Eu2Ge2Se5 (P21/c): calculated and measured properties

### Volume
| source | value | notes |
|---|---|---|
| r2SCAN+rVV10 | 25.56 Å³/atom | calculated |
| measured | 26.07 Å³/atom | diffraction |

### Density
| source | value | notes |
|---|---|---|
| r2SCAN+rVV10 | 6.09 g/cm³ | calculated |
| measured | 5.96 g/cm³ | monoclinic, powder, calculated from X-ray cell |